Task: estimate the a calculation of effective masses (r²SCAN on HSE06's structure, without spin-orbit coupling) result for Ba₂HgWO₆ (space group I4/m).
Answer: effective hole mass mh* along the direction of smallest mass 0.62 m0, mh* along the heaviest direction 3.36 m0, splitting between the top two valence bands at the VBM 0.08 eV, closest approach in energy of the next band to the lowest conduction band in the vicinity of the CBM 0.93 eV, minimum splitting between the top two valence bands near the VBM 0.02 eV and energy of the lowest opposite-spin conduction state above the conduction band minimum 0.00 eV

Q: What does a calculation of effective masses (r²SCAN on HSE06's structure, without spin-orbit coupling) give for InAlO₂ (space group P2₁3)?
A: The effective hole mass mh* along the direction of smallest mass is 0.37 m0, the mh* along the heaviest direction is 0.37 m0, the splitting between the top two valence bands at the VBM is 0.99 eV, the closest approach in energy of the next band to the lowest conduction band in the vicinity of the CBM is 0.00 eV, the minimum splitting between the top two valence bands near the VBM is 0.86 eV and the energy of the lowest opposite-spin conduction state above the conduction band minimum is 0.00 eV.

Q: What does a calculation of effective masses (r²SCAN on HSE06's structure, without spin-orbit coupling) give for Mg₂ZnTeO₆ (space group R3)?
A: The effective hole mass mh* along the direction of smallest mass is 2.26 m0, the mh* along the heaviest direction is 4.17 m0, the splitting between the top two valence bands at the VBM is 0.31 eV, the closest approach in energy of the next band to the lowest conduction band in the vicinity of the CBM is 4.32 eV and the minimum splitting between the top two valence bands near the VBM is 0.11 eV.

Q: What does a calculation of effective masses (r²SCAN on HSE06+D3's structure, without spin-orbit coupling) give for GaSeBr (space group R3m)?
A: The effective hole mass mh* along the direction of smallest mass is 0.97 m0, the mh* along the heaviest direction is 4.31 m0, the splitting between the top two valence bands at the VBM is 0.00 eV, the closest approach in energy of the next band to the lowest conduction band in the vicinity of the CBM is 3.35 eV and the minimum splitting between the top two valence bands near the VBM is 0.00 eV.

Q: What does a calculation of effective masses (r²SCAN on HSE06's structure, without spin-orbit coupling) give for double perovskite Ba2ScTaO6 (space group Fm-3m)?
A: The effective hole mass mh* along the direction of smallest mass is 2.09 m0, the mh* along the heaviest direction is 2.09 m0, the splitting between the top two valence bands at the VBM is 0.00 eV, the closest approach in energy of the next band to the lowest conduction band in the vicinity of the CBM is 0.00 eV and the minimum splitting between the top two valence bands near the VBM is 0.00 eV.

Q: What does a calculation of effective masses (r²SCAN on HSE06's structure, without spin-orbit coupling) give for LaInO₃ (space group R3c)?
A: The effective hole mass mh* along the direction of smallest mass is 3.06 m0, the mh* along the heaviest direction is 3.44 m0, the splitting between the top two valence bands at the VBM is 0.07 eV, the closest approach in energy of the next band to the lowest conduction band in the vicinity of the CBM is 1.36 eV and the minimum splitting between the top two valence bands near the VBM is 0.00 eV.

Q: What does a calculation of effective masses (r²SCAN on HSE06's structure, without spin-orbit coupling) give for NaZnBN2 (space group I-4m2)?
A: The effective hole mass mh* along the direction of smallest mass is 0.61 m0, the mh* along the heaviest direction is 1.27 m0, the splitting between the top two valence bands at the VBM is 0.00 eV, the minimum same-k energy spacing from the lowest conduction band to the next near the conduction band minimum in r²SCAN is 3.13 eV and the minimum splitting between the top two valence bands near the VBM is 0.00 eV.

Task: estimate the a calculation of effective masses (r²SCAN on HSE06's structure, without spin-orbit coupling) result for zincblende SrO.
Answer: effective hole mass mh* along the direction of smallest mass 2.82 m0, mh* along the heaviest direction 2.82 m0, splitting between the top two valence bands at the VBM 0.67 eV, closest approach in energy of the next band to the lowest conduction band in the vicinity of the CBM 5.00 eV and minimum splitting between the top two valence bands near the VBM 0.00 eV

Task: estimate the a calculation of effective masses (r²SCAN on HSE06's structure, without spin-orbit coupling) result for zincblende ZnSe.
Answer: effective hole mass mh* along the direction of smallest mass 0.67 m0, mh* along the heaviest direction 0.67 m0, splitting between the top two valence bands at the VBM 0.00 eV, closest approach in energy of the next band to the lowest conduction band in the vicinity of the CBM 4.39 eV and minimum splitting between the top two valence bands near the VBM 0.00 eV
In the lab, it shows a hole mass of 0.6 m_e (zincblende).

Task: estimate the a calculation of effective masses (r²SCAN on HSE06's structure, without spin-orbit coupling) result for chalcopyrite ZnGeP₂.
Answer: effective hole mass mh* along the direction of smallest mass 0.35 m0, mh* along the heaviest direction 0.42 m0, splitting between the top two valence bands at the VBM 0.10 eV, closest approach in energy of the next band to the lowest conduction band in the vicinity of the CBM 0.00 eV, minimum splitting between the top two valence bands near the VBM 0.04 eV and larger of mean me* and mean mh* at the r²SCAN level 0.40 m0
In the lab, ZnGeP2 (I-42d) shows a hole mass of 0.5 m_e (chalcopyrite).

Task: estimate the a calculation of effective masses (r²SCAN on HSE06's structure, without spin-orbit coupling) result for β-GaS.
Answer: effective hole mass mh* along the direction of smallest mass 0.44 m0, mh* along the heaviest direction 4.05 m0, splitting between the top two valence bands at the VBM 0.52 eV, closest approach in energy of the next band to the lowest conduction band in the vicinity of the CBM 0.00 eV and minimum splitting between the top two valence bands near the VBM 0.27 eV

Q: What does a calculation of effective masses (r²SCAN on HSE06's structure, without spin-orbit coupling) give for zircon-type LuAsO₄?
A: The effective hole mass mh* along the direction of smallest mass is 2.88 m0, the mh* along the heaviest direction is 5.30 m0, the splitting between the top two valence bands at the VBM is 0.24 eV, the closest approach in energy of the next band to the lowest conduction band in the vicinity of the CBM is 2.06 eV and the minimum splitting between the top two valence bands near the VBM is 0.00 eV.

Task: estimate the r²SCAN+rVV10 result for β-BaCu₂S₂.
Answer: effective hole mass mh* along the direction of smallest mass 1.08 m0, mh* along the heaviest direction 3.52 m0, DOS effective mass md* for holes 3.62 m0, splitting between the top two valence bands at the VBM 0.00 eV, minimum splitting between the top two valence bands near the VBM 0.00 eV and splitting between the spin-up and spin-down valence band maxima 0.00 eV

Q: What does a calculation of effective masses (r²SCAN on HSE06's structure, without spin-orbit coupling) give for Y₃InSb₄O₁₆ (space group P2)?
A: The effective hole mass mh* along the direction of smallest mass is 1.54 m0, the mh* along the heaviest direction is 45.12 m0, the splitting between the top two valence bands at the VBM is 0.05 eV, the closest approach in energy of the next band to the lowest conduction band in the vicinity of the CBM is 1.72 eV, the minimum splitting between the top two valence bands near the VBM is 0.02 eV and the energy of the lowest opposite-spin conduction state above the conduction band minimum is 0.00 eV.

Q: What does a calculation of effective masses (r²SCAN on HSE06's structure, without spin-orbit coupling) give for Cd₆PdO₈ (space group Fm3̄m)?
A: The effective hole mass mh* along the direction of smallest mass is 1.15 m0, the mh* along the heaviest direction is 1.15 m0, the splitting between the top two valence bands at the VBM is 0.00 eV, the closest approach in energy of the next band to the lowest conduction band in the vicinity of the CBM is 1.97 eV, the minimum splitting between the top two valence bands near the VBM is 0.00 eV and the larger of mean me* and mean mh* at the r²SCAN level is 1.15 m0.

Task: estimate the a calculation of effective masses (r²SCAN on HSE06's structure, without spin-orbit coupling) result for LiMg₃SiAs (space group Pmm2).
Answer: effective hole mass mh* along the direction of smallest mass 0.18 m0, mh* along the heaviest direction 5.80 m0, splitting between the top two valence bands at the VBM 0.11 eV, closest approach in energy of the next band to the lowest conduction band in the vicinity of the CBM 0.54 eV, minimum splitting between the top two valence bands near the VBM 0.04 eV and energy of the lowest opposite-spin conduction state above the conduction band minimum 0.00 eV

Q: What does a calculation of effective masses (r²SCAN on HSE06's structure, without spin-orbit coupling) give for Be₄TeO₇ (space group F4̄3m)?
A: The effective hole mass mh* along the direction of smallest mass is 2.57 m0, the mh* along the heaviest direction is 2.57 m0, the splitting between the top two valence bands at the VBM is 0.00 eV, the closest approach in energy of the next band to the lowest conduction band in the vicinity of the CBM is 5.00 eV and the minimum splitting between the top two valence bands near the VBM is 0.00 eV.

Q: What does a calculation of effective masses (r²SCAN on HSE06's structure, without spin-orbit coupling) give for NaNbO₂ (space group P6₃/mmc)?
A: The effective hole mass mh* along the direction of smallest mass is 0.58 m0, the mh* along the heaviest direction is 1.34 m0, the splitting between the top two valence bands at the VBM is 0.50 eV, the closest approach in energy of the next band to the lowest conduction band in the vicinity of the CBM is 0.09 eV, the minimum splitting between the top two valence bands near the VBM is 0.26 eV and the larger of mean me* and mean mh* at the r²SCAN level is 1.41 m0.

Q: What does a calculation of effective masses (r²SCAN on HSE06's structure, without spin-orbit coupling) give for KSrBiZrO6 (space group F-43m)?
A: The effective hole mass mh* along the direction of smallest mass is 2.05 m0, the mh* along the heaviest direction is 2.05 m0, the splitting between the top two valence bands at the VBM is 0.00 eV, the closest approach in energy of the next band to the lowest conduction band in the vicinity of the CBM is 3.32 eV, the minimum splitting between the top two valence bands near the VBM is 0.00 eV and the energy of the lowest opposite-spin conduction state above the conduction band minimum is 0.00 eV.

Task: estimate the a calculation of effective masses (r²SCAN on HSE06+D3's structure, without spin-orbit coupling) result for 3R-ZrCl₂.
Answer: effective hole mass mh* along the direction of smallest mass 0.45 m0, splitting between the top two valence bands at the VBM 3.00 eV, closest approach in energy of the next band to the lowest conduction band in the vicinity of the CBM 0.62 eV and minimum splitting between the top two valence bands near the VBM 3.00 eV

Q: What does a calculation of effective masses (r²SCAN on HSE06's structure, without spin-orbit coupling) give for Li₂MgCdSb₂ (space group P4̄m2)?
A: The effective hole mass mh* along the direction of smallest mass is 0.37 m0, the mh* along the heaviest direction is 0.42 m0, the splitting between the top two valence bands at the VBM is 0.00 eV, the closest approach in energy of the next band to the lowest conduction band in the vicinity of the CBM is 0.00 eV, the minimum splitting between the top two valence bands near the VBM is 0.00 eV and the larger of mean me* and mean mh* at the r²SCAN level is 0.38 m0.

Task: estimate the a calculation of effective masses (r²SCAN on HSE06's structure, without spin-orbit coupling) result for La₂ThO₄Te (space group P4/mmm).
Answer: effective hole mass mh* along the direction of smallest mass 0.45 m0, mh* along the heaviest direction 20.61 m0, splitting between the top two valence bands at the VBM 1.52 eV, closest approach in energy of the next band to the lowest conduction band in the vicinity of the CBM 0.32 eV, minimum splitting between the top two valence bands near the VBM 0.00 eV and energy of the lowest opposite-spin conduction state above the conduction band minimum 0.00 eV

Task: estimate the DFT (r2SCAN) result for LaInS₂ (space group R3̄m).
Answer: effective hole mass mh* along the direction of smallest mass 0.26 m0, mh* along the heaviest direction 0.57 m0, splitting between the top two valence bands at the VBM 1.69 eV, closest approach in energy of the next band to the lowest conduction band in the vicinity of the CBM 0.15 eV and r2SCAN minimum direct VB1–VB2 splitting near the VBM 1.59 eV

Q: What does a calculation of effective masses (r²SCAN on HSE06+D3's structure, without spin-orbit coupling) give for rhombohedral MoS₂?
A: The effective hole mass mh* along the direction of smallest mass is 0.57 m0, the mh* along the heaviest direction is 0.90 m0, the splitting between the top two valence bands at the VBM is 2.51 eV, the closest approach in energy of the next band to the lowest conduction band in the vicinity of the CBM is 0.92 eV and the minimum splitting between the top two valence bands near the VBM is 2.37 eV.
In experiments on MoS2 (2H, P63/mmc), the hole mass is 0.8 m_e (in the basal plane, 20 K, ARPES).

Q: What does a calculation of effective masses (r²SCAN on HSE06+D3's structure, without spin-orbit coupling) give for InTeCl (space group Pnma)?
A: The effective hole mass mh* along the direction of smallest mass is 0.56 m0, the mh* along the heaviest direction is 1.38 m0, the splitting between the top two valence bands at the VBM is 0.00 eV, the closest approach in energy of the next band to the lowest conduction band in the vicinity of the CBM is 0.49 eV and the minimum splitting between the top two valence bands near the VBM is 0.00 eV.

Task: estimate the a calculation of effective masses (r²SCAN on HSE06+D3's structure, without spin-orbit coupling) result for Rb₂Te (space group Pnma).
Answer: effective hole mass mh* along the direction of smallest mass 2.53 m0, mh* along the heaviest direction 5.43 m0, splitting between the top two valence bands at the VBM 0.07 eV, closest approach in energy of the next band to the lowest conduction band in the vicinity of the CBM 0.82 eV and minimum splitting between the top two valence bands near the VBM 0.00 eV

Task: estimate the r²SCAN+rVV10 result for Li₂BaAs₂ (space group I4/mmm).
Answer: effective hole mass mh* along the direction of smallest mass 0.39 m0, mh* along the heaviest direction 0.52 m0, DOS effective mass md* for holes 1.59 m0, splitting between the top two valence bands at the VBM 0.77 eV, minimum splitting between the top two valence bands near the VBM 0.00 eV and splitting between the spin-up and spin-down valence band maxima 0.00 eV

Q: What does a calculation of effective masses (r²SCAN on HSE06's structure, without spin-orbit coupling) give for CaB2C2 (space group I4/mcm)?
A: The effective hole mass mh* along the direction of smallest mass is 0.45 m0, the mh* along the heaviest direction is 0.87 m0, the splitting between the top two valence bands at the VBM is 1.01 eV, the closest approach in energy of the next band to the lowest conduction band in the vicinity of the CBM is 2.78 eV, the minimum splitting between the top two valence bands near the VBM is 0.71 eV and the larger of mean me* and mean mh* at the r²SCAN level is 0.62 m0.

Q: What does a calculation of effective masses (r²SCAN on HSE06's structure, without spin-orbit coupling) give for MgZnSn2O6 (space group R3)?
A: The effective hole mass mh* along the direction of smallest mass is 3.09 m0, the mh* along the heaviest direction is 3.26 m0, the splitting between the top two valence bands at the VBM is 0.22 eV, the closest approach in energy of the next band to the lowest conduction band in the vicinity of the CBM is 4.13 eV and the minimum splitting between the top two valence bands near the VBM is 0.06 eV.

Task: estimate the a calculation of effective masses (r²SCAN on HSE06's structure, without spin-orbit coupling) result for Ca₆Ge₂Se₃S₅ (space group R3m).
Answer: effective hole mass mh* along the direction of smallest mass 0.19 m0, mh* along the heaviest direction 0.26 m0, splitting between the top two valence bands at the VBM 1.49 eV, closest approach in energy of the next band to the lowest conduction band in the vicinity of the CBM 0.37 eV, minimum splitting between the top two valence bands near the VBM 1.37 eV and highest conduction- or valence-band effective mass m* in any direction with the r2SCAN functional 0.31 m0

Q: What does a calculation of effective masses (r²SCAN on HSE06's structure, without spin-orbit coupling) give for Sr₃SnSeS₃ (space group Cm)?
A: The effective hole mass mh* along the direction of smallest mass is 0.10 m0, the mh* along the heaviest direction is 0.29 m0, the splitting between the top two valence bands at the VBM is 2.46 eV, the closest approach in energy of the next band to the lowest conduction band in the vicinity of the CBM is 0.14 eV, the minimum splitting between the top two valence bands near the VBM is 2.37 eV and the energy of the lowest opposite-spin conduction state above the conduction band minimum is 0.00 eV.

Task: estimate the a calculation of effective masses (r²SCAN on HSE06+D3's structure, without spin-orbit coupling) result for GaTeI (space group Pnnm).
Answer: effective hole mass mh* along the direction of smallest mass 0.51 m0, mh* along the heaviest direction 4.42 m0, splitting between the top two valence bands at the VBM 0.05 eV, closest approach in energy of the next band to the lowest conduction band in the vicinity of the CBM 0.00 eV and minimum splitting between the top two valence bands near the VBM 0.00 eV